Crystal  Symmetry  System  lab value  Method  Remark  Result
Ir3TiO8  Cmmm, #65  -  -  DFT (PBEsol)  -  longest Ti bond length in the first coordination shell 1.960 Å
SiO2  P4_2/mnm, #136  cell parameters taken from GeO2  unstrained SiO2 (amorphous, fused silica): band gap = 9.0 eV (298 K)  GW (G0W0@PBE)  -  calculated VBM–CBM gap 4.29 eV
CrTiHf2N4  P2/m, #10  (100) plane strained biaxially by +1.5%  -  MACE-MPA-0 (machine-learned potential)  -  energy difference ΔE with respect to the unstrained lattice 5.734 meV/atom; average in-plane normal stress (+ tensile, − compressive) 5.838 GPa
anatase TiO2  I4_1/amd, #141  -  volume = 11.35 Å³/atom (298 K, diffraction)  rigid-ion Morse (force field)  -  volume 11.4 Å³ per atom
Sc2GaN3  P-3m1  -  -  DFT (PBE)  -  volume 10.9 Å³ per atom
TiMg2SiO6  R3, #146  -  -  MACE-MPA-0 (machine-learned potential)  without LO-TO splitting  top zone-centre optical mode 718 cm⁻¹
vacancy-ordered double perovskite PtRb2I6  -  (001) plane strained biaxially by +1.5%  unstrained PtRb2I6 (Fm-3m): band gap = 1.33 eV (powder)  WC  -  calculated VBM–CBM gap 0.34 eV
GaAuTe2  P-3m1, #164  -  -  DFT (LDA)  -  DOS within ~0.2 eV of EF 0.420 states/eV per atom; mean magnitude of the group velocity on the Fermi surface 7.730 10⁵ m/s
AlScMgO4  R3m, #160  cell parameters taken from CdScAlO4  -  DFT (PBEsol)  -  average electron effective mass 0.76 m₀
rutile NbO2  -  -  NbO2 (I41/a): volume = 11.59 Å³/atom (diffraction)  MACE-MPA-0 (machine-learned potential)  -  volume 12.2 Å³ per atom
ZnMnCd2Te4  Cm, #8  +3% [100] uniaxial strain, lateral dimensions fixed  -  DFT (PBE)  -  calculated VBM–CBM gap 0.51 eV
Bi3Sb2Te5  R-3m, #166  -  -  DFT (PBEsol)  -  calculated VBM–CBM gap 0.00 eV
ReFePt2  Pmmm  on the lattice of MnFePt2  -  DFT (r2SCAN)  -  DOS within ~0.4 eV of EF 0.921 states/eV per atom; largest on-site spin moment 3.117 Bohr magnetons
ZnSiSb2  R3m, #160  -  -  SCAN  -  DOS within ~0.2 eV of EF 0.206 states/eV per atom; mean magnitude of the group velocity on the Fermi surface 4.614 10⁵ m/s
Pd2PtHfGe2  P2/m, #10  -  -  PET-OMAD-S (machine-learned potential)  without LO-TO splitting  top zone-centre optical mode 222 cm⁻¹
WMo2VS8  Pmm2  -0.75% biaxial strain in the (100) plane  -  GFN1-xTB (tight binding)  -  calculated VBM–CBM gap 0.00 eV
Cd5S2SeTe2  I-4m2, #119  -2.4% uniaxial deformation along [001]  -  DFT (PBE)  -  mean transverse strain ε_trans 0.958 %
Sc3GaO6  R3, #146  (0001) plane strained biaxially by +2%  -  hybrid DFT (HSE06)  -  calculated VBM–CBM gap 5.86 eV
GaN  -  +2.4% biaxial strain parallel to (10-10), zero out-of-plane strain  unstrained GaN (wurtzite, P63mc): band gap = 3.4 eV (at Γ)  DFT (r2SCAN)  -  calculated minimum vertical band gap 1.674 eV
In2SrBaO5  Cc, #9  +1.5% uniaxial deformation along [100]  -  DFT (PBE)  -  cell length a 17.62 Å; lattice constant b 6.141 Å; unit-cell edge length c 5.963 Å; theoretical density 5.846 g cm⁻³; ⟨dNN⟩ 2.213 Å; minimum distance from In to its nearest neighbors 2.049 Å
ordered NbAs0.5P0.5  Imm2, #44  (001) plane strained biaxially by -0.75%  -  DFT (LDA)  -  DOS within ~0.2 eV of EF 0.176 states/eV per atom; energy difference ΔE with respect to the unstrained lattice 2.252 meV/atom; average in-plane normal stress (+ tensile, − compressive) -2.815 GPa
Ti2WHfO8  Cm, #8  -  -  DFT (LDA)  -  E_f -3.14 eV per atom
InBi  R-3m  -  -  MACE-MPA-0 (machine-learned potential)  -  K0 38 GPa
L12 NbRu3  Pm-3m  -2.4% biaxial strain in the (001) plane  -  DFT (PBE)  -  volume 14.5 Å³ per atom